Calculated properties

Calculations on tetragonal Lu$_{2}$Ba$_{2}$O$_{5}$ (P4/mmm) (under an applied pressure of 8 GPa) with DFT-PBEsol yield a volume of 16 Å³ per atom.
Calculations on cubic AlCuPt$_{2}$ (Fm$\bar{3}$m) with PET-OMAD-S (machine-learned potential) yield a volume of 14 Å³ per atom.
Calculations on monoclinic Ga$_{2}$Se$_{2}$S (Cm) ((100) in-plane biaxial strain of -3%) with PET-OMAD-S+D3(BJ) (machine-learned potential) yield a volume of 20 Å³ per atom.
Calculations on hexagonal ScHf$_{2}$N (P6$_{3}$/mmc) (under uniaxial strain of +1.2% in the [11$\bar{2}$0] direction) with DFT-HSE06 yield a volume of 18 Å³ per atom.
With GFN1-xTB (tight binding), we obtain for rhombohedral Ga$_{4}$P$_{3}$N (R3m) a volume of 20 Å³ per atom.
Calculations on In2Al5P3As4 (R3m) with DFT-r2SCAN yield a volume of 23 Å³ per atom.
With HSE06+D3, we obtain for monoclinic TeCl$_{3}$ (Cm) a volume of 32 Å³ per atom.
Calculations on PbLaS2F (P4/nmm) with PET-MAD-S 1.6 (machine-learned potential) yield a volume of 24 Å³ per atom.
With PET-MAD-S 1.6 (machine-learned potential), we obtain for orthorhombic PtPdFr$_{2}$H$_{4}$ (Amm2) a volume of 24 Å³ per atom.
With DFT-PBEsol, we obtain for Ga2AlNP2 (I-4m2) a volume of 17 Å³ per atom.
With PET-OMat-S+D3(BJ) (machine-learned potential), we obtain for tetragonal hafnium titanate (P$\bar{4}$2$_{1}$m) a volume of 12 Å³ per atom.
With DFT-r2SCAN, we obtain for tetragonal Zn$_{3}$BeTe$_{4}$ (I$\bar{4}$2m) a volume of 27 Å³ per atom.
With DFT-PBEsol, we obtain for monoclinic Tl$_{2}$K$_{2}$Rb$_{3}$CsTe$_{4}$ (Pm) a volume of 45 Å³ per atom.
Calculations on hexagonal Ni$_{2}$HfGe (P6$_{3}$/mmc) with DFT-PBEsol yield a volume of 14 Å³ per atom.
With DFT-PBEsol, we obtain for cubic IrCaLiH$_{6}$ (F$\bar{4}$3m) a volume of 9 Å³ per atom.
Calculations on WO3 (P-421m) with WC yield a volume of 14 Å³ per atom. In experiments on WO3 (P21/c), the volume is 13.22 Å³/atom (diffraction).